Benchmark for C3H3N3O2 (P21/c)

### Volume
| source | value | notes |
|---|---|---|
| r²SCAN+rVV10 | 9.41 Å³/atom | calculated |
| experiment | 10.87 Å³/atom | 293 K, diffraction |
| experiment | 9.93 Å³/atom | 110 K, diffraction |
| experiment | 9.97 Å³/atom | diffraction |